According to PBE0, PbCdSSe (space group R3m) (ε_biax = +3% in the (0001) plane) has a calculated lowest direct band-gap energy E_dir of 2.148 eV. At the GFN1-xTB (tight binding) level, ordered Si0.5Ge0.5C7 (space group Imm2) (biaxially strained by +3% in the (001) plane, cell otherwise fixed) shows a calculated lowest direct band-gap energy E_dir of 2.617 eV. According to HSE06+D3(BJ)-ATM, wurtzite gallium(III) nitride (in the AlN lattice) has a calculated lowest direct band-gap energy E_dir of 3.705 eV. Experimentally, unstrained GaN (wurtzite, P63mc) has a band gap of 3.39 eV (298 K). According to GW (G₀W₀@PBE), ordered Ge0.25Si0.75O2 (space group Cmmm) has a calculated lowest direct band-gap energy E_dir of 6.632 eV. At the HSE06 level, Cd2SSe (space group R3m) shows a calculated lowest direct band-gap energy E_dir of 1.710 eV. According to r2SCAN, PbHfO3 (lead hafnate) (space group Pm-3m) (in the PbTiO3 lattice) has a calculated lowest direct band-gap energy E_dir of 2.960 eV. As measured, unstrained PbHfO3 (perovskite, Pbam) has a band gap of 3.4 eV (optical measurement). According to HSE06, ordered Hf0.5Zr0.25Ti0.25O2 (space group P2/m) (uniaxially strained by +1% along [001]) has a calculated lowest direct band-gap energy E_dir of 3.974 eV. At the r2SCAN level, InCu7O4 (space group C2/m) (-1% biaxial strain in the (001) plane) shows a calculated lowest direct band-gap energy E_dir of 0.611 eV.